Task: estimate the PET-MAD-S 1.6 (machine-learned potential) result for Cs2AgGaF6 (space group Fm-3m).
Answer: average volume per atom 17.0 Å^3/atom

Q: What does DFT (r2SCAN) give for HgPb3S3Se (space group Pmmm)?
A: The average volume per atom is 25.9 Å^3/atom.

Task: estimate the WC result for CuAgIn4 (space group P4/mmm).
Answer: average volume per atom 21.9 Å^3/atom

Q: What does DFT (LDA) give for ScCa2BiO6 (space group R3)?
A: The average volume per atom is 12.9 Å^3/atom.

Q: What does rev-vdW-DF2 give for TaGeAs (space group P3212)?
A: The average volume per atom is 16.9 Å^3/atom.

Q: What does DFT (LDA) give for hexagonal Na3P (space group P63/mmc)?
A: The average volume per atom is 21.8 Å^3/atom.
In the lab, it shows a volume of 23.32 Å³/atom (165 K, diffraction).

Task: estimate the r2SCAN+rVV10 result for RbK3In4Pb2Sn2 (space group I4mm).
Answer: average volume per atom 33.9 Å^3/atom

Task: estimate the hybrid DFT (HSE06) result for W5AlN6 (space group P3m1).
Answer: average volume per atom 11.4 Å^3/atom

Task: estimate the DFT (r2SCAN) result for BaGa3Cd (space group I4mm).
Answer: average volume per atom 24.0 Å^3/atom

Task: estimate the DFT (LDA) result for K2BiOF5 (space group I4mm).
Answer: average volume per atom 16.8 Å^3/atom

Task: estimate the DFT-PBEsol result for CuPt4 (space group Fmmm).
Answer: average volume per atom 14.3 Å^3/atom

Task: estimate the MACE-MPA-0+D3(BJ) (machine-learned potential) result for AcZn2VN4 (space group I-42m) (uniaxial [001] strain of +2%).
Answer: average volume per atom 13.0 Å^3/atom

Task: estimate the r2SCAN+SOC result for ScTi3 (space group P63/mmc).
Answer: average volume per atom 18.8 Å^3/atom

Q: What does DFT (r2SCAN) give for Zr2C (space group P-31m)?
A: The average volume per atom is 17.0 Å^3/atom.

Task: estimate the DFT (r2SCAN) result for NbRhCo3Ni (space group R3m).
Answer: average volume per atom 12.3 Å^3/atom

Task: estimate the SevenNet-l3i5 (machine-learned potential) result for KAg2VO4 (space group I-42m).
Answer: average volume per atom 16.0 Å^3/atom

Q: What does SG4 give for KNa2Au3As2 (space group R-3m)?
A: The average volume per atom is 23.5 Å^3/atom.

Q: What does WC give for La4Ag2O (space group I4/mmm)?
A: The average volume per atom is 26.6 Å^3/atom.

Q: What does PBEsol+D4 give for CsK2OI (space group P4/mmm)?
A: The average volume per atom is 32.1 Å^3/atom.

Q: What does BEEF-vdW give for HfTiPtSe6 (space group P3m1)?
A: The average volume per atom is 25.6 Å^3/atom.

Task: estimate the DFT (r2SCAN) result for Be2Mg2Se3Te (space group R3m).
Answer: average volume per atom 23.2 Å^3/atom

Q: What does DFT-PBEsol give for ordered CdS0.4Se0.6 (space group R3m) ((0001) biaxial strain, ε = +1%)?
A: The average volume per atom is 27.0 Å^3/atom.

Q: What does DFT-PBEsol give for Cr2Mn3Al (space group P4/mmm) (10 GPa)?
A: The average volume per atom is 10.7 Å^3/atom.

Task: estimate the DFT-PBEsol result for RhPt2Al2 (space group P-3m1).
Answer: average volume per atom 14.9 Å^3/atom